Crystal  Space group  Case  Method  Remark  Result  experimental value
Al3Ag  Cmmm  In on the Al site (In(Al)) (next to 4 Ag and 8 Al), 1 in every 24 substituted  MACE-MPA-0 (machine-learned potential)  -  energy of substitution 0.5 eV  -
GeSi4C4Sn  Cm  Al on the Si site (Al(Si)) (site 1 of 4), 1 in every 12 substituted  optB86b-vdW  doubtful: it includes the strain energy of another functional's geometry  energy of substitution -0.6 eV  -
AlInAsSb  P3m1  (11-20) facet, t_film = 8.6 Å  PBEsol  -  nearest-neighbor distance averaged over all atoms 2.538 Å; geometric slab thickness excluding atomic radii 7.124 Å; minimum distance between any two atoms 2.412 Å  -
ZnMgSSe  P3m1  (11-20) facet, t_film = 6.0 Å  r2SCAN  -  nearest-neighbor distance averaged over all atoms 2.365 Å; geometric slab thickness excluding atomic radii 4.532 Å; minimum distance between any two atoms 2.244 Å  -
K3Cs  Fm-3m  -  PET-OMAD-S (machine-learned potential)  -  enthalpy of mixing ΔH_mix with respect to pure Im-3m cesium and Im-3m potassium 4.154 meV/atom  -
TiZrSr2O6  Fm-3m  -  PBE  -  enthalpy of formation -3.2 eV/atom  -
CuO (copper monoxide)  P63mc  Ga on the Cu site (Ga(Cu)), 25% Ga doping  LDA  doubtful  N(E) within ~0.4 eV of EF 0.672 states/eV per atom  -
diamond cubic Si  Fd-3m  (110) surface, 3.9 Å film, hydrogen-capped  PBEsol  -  ionization energy 5.1 eV  -
Ga2TeSe  R3m  two-dimensional (2D) nanosheet, 4L  LDA  doubtful  ionization energy 4.5 eV  -
Mo2S3Se  P21/m  sheet, 1 layer  optB88-vdW  doubtful  ionization energy 6.2 eV  -
ZnSn3O4  Pmm2  -  LDA  -  mh* (harmonic average over directions) 0.592 m0  -
GaAlN2  P3m1  neutral Ga vacancy (site 2 of 2), 32-atom cell  HSE06  -  theoretical largest energy gap near the Fermi level 1.091 eV; theoretical occupied-unoccupied gap 0.889 eV; total magnetic moment per cell 3 μB; maximum local spin moment 0.507 μB  -
SnSe2O6  Pa-3  V substituting for Sn, 1 in 4  PBE  -  total magnetic moment per cell 0.999 μB; maximum local spin moment 0.954 μB  -
Li3Bi (trilithium bismuthide)  P63/mmc  (0001) facet, t_film = 4.2 Å  PBEsol  -  ionization energy 3.0 eV  Li3Bi (Fm-3m): ionisation energy = 3.6 eV (photoemissive threshold)
zinc-blende ZnSe  F-43m  (110) surface, 11.8 Å film  revPBE  -  CBM depth below vacuum 3.5 eV  electron affinity = 4.12 eV ((110) face, photoemission ionisation energy minus band gap)
SnWS2TeSe  P3m1  -  PBEsol  -  N(E) within ~0.4 eV of EF 0.249 states/eV per atom  -
Bi2SnMg  R3m  (11-20) facet, t_film = 9.7 Å  revPBE  doubtful: the gap is so narrow that the bands may be crossed or inverted  theoretical band gap 0.1 eV  -
NiPt  R-3m  (11-20) surface, 4.0 Å film  PET-OMat-S (machine-learned potential)  -  specific surface energy 2.1 J/m2  -
Ta2ZrC3  P-3m1  Ti on the Zr site (Ti(Zr)), 1 in every 4 substituted  r2SCAN+rVV10  -  energy of substitution 0.2 eV  -
GeSi4  R3m  neutral Si vacancy (V(Si)) (site 2 of 8), 40 atoms/cell  PBEsol  -  mean radial shift ⟨Δr⟩ of the defect's first neighbours (negative if inward) -0.526 Å; maximum atomic displacement in the host lattice 1.543 Å  -
Co3Ge2  P-6m2  -  r2SCAN  -  theoretical band gap 0.0 eV  -
SnSSe  -  neutral Sn vacancy (V(Sn)) (next to 2 S and 4 Se) in a sheet, pure-element reservoirs, 27-atom supercell  PBE  doubtful: it includes the strain energy of another functional's geometry  E_f 3.2 eV  -
ReMoW2Se8  Pmm2  Cl on the Se site (Cl(Se)) (site 1 of 4), 1 in every 16 substituted  PET-OMat-S (machine-learned potential)  doubtful: it includes the strain energy of another functional's geometry  energy of substitution 0.5 eV  -
Au2ZnSiO4  P-3m1  -  r2SCAN+D4  doubtful  N(E) within ~0.4 eV of EF 0.529 states/eV per atom  -
antifluorite Mg2Ge  Fm-3m  neutral Ge vacancy, 24-atom cell  vdW-DF-C09  doubtful: a missing or small moment may come from starting with too little spin, or none  total magnetic moment per cell 0.000 μB; maximum local spin moment 0.000 μB  -
AlGaAs2  P3m1  (11-20) facet, t_film = 10.0 Å  WC  -  ionization energy 5.2 eV  -
WTaO4  I41md  -  PBEsol  -  N(E) within ~0.4 eV of EF 0.314 states/eV per atom  -
Cd4Se3Te  P3m1  Sb substituting for Cd (site 2 of 4), 1 in 16  HSE06  doubtful: a missing or small moment may come from starting with too little spin, or none  theoretical largest energy gap near the Fermi level 0.669 eV; theoretical occupied-unoccupied gap 0.000 eV; total magnetic moment per cell 0.000 μB; maximum local spin moment 0.000 μB  -
TaWN2  P3m1  (11-20) surface, 9.1 Å film  LDA  -  theoretical band gap 0.0 eV  -
CdCl2 (cadmium dichloride)  R-3m  two-dimensional (2D) nanosheet, 5L  HSE06@PBE  -  theoretical band gap 4.8 eV  bulk CdCl2 (R-3m): band gap = 6.4 eV (single crystal, near-normal-incidence reflectance)
Li2MgZrO4  I-4m2  (100) surface, 10.5 Å film  r2SCAN+D3(BJ)-ATM  -  ionization energy 5.4 eV  -
Al4PAs2Sb  P3m1  (11-20) facet, t_film = 4.1 Å  r2SCAN  -  specific surface energy 0.6 J/m2  -